Calculated properties

When Y₃B (Pnma) is calculated with DFT (r2SCAN), the volume is 25.3 Å³/atom. We ran r2SCAN+rVV10 on Zn₃TeSe₂O₄ (P2₁/c) and found that its volume is 16.3 Å³/atom. When SrYGaTe₄ (Pnma) is calculated with DFT (r2SCAN), the volume is 37.9 Å³/atom. When Cu₂Co₃O₅ (R3m) is calculated with r2SCAN+U, the volume is 10.2 Å³/atom. When Ca₃Zn₂O₅ (P2₁/m) is calculated with DFT (r2SCAN), the volume is 13.3 Å³/atom. We ran r2SCAN+rVV10 on InTaF8 (P-1) and found that its volume is 15.2 Å³/atom. When GeSeS (Cc) is calculated with r2SCAN+rVV10, the volume is 27.2 Å³/atom. When B₆C (R3̄m) is calculated with DFT (r2SCAN), the volume is 7.2 Å³/atom. Experimentally, B6C (Cmcm) has a volume of 8.21 Å³/atom (diffraction). We ran DFT (r2SCAN) on MgNiFeRuO₆ (R3) and found that its volume is 10.1 Å³/atom. When TmFeRh₂ (Fm3̄m) is calculated with DFT (r2SCAN), the volume is 15.9 Å³/atom. When LaVS₄ (P2₁/c) is calculated with r2SCAN+rVV10, the volume is 20.1 Å³/atom. We ran DFT (r2SCAN) on Ni₂Pd₃Cu₂Au (P4̄m2) and found that its volume is 13.4 Å³/atom. We ran r2SCAN+rVV10 on K₃NbTe₄ (I4̄3m) and found that its volume is 37.8 Å³/atom. We ran HSE06+D3 on Tl₂CdSe₂ (Ibam) and found that its volume is 29.4 Å³/atom. When Sc₂CrMoN₅ (P1̄) is calculated with DFT (r2SCAN), the volume is 11.3 Å³/atom. When LaYCo₄B₄ (P4/mmm) is calculated with DFT (r2SCAN), the volume is 12.5 Å³/atom.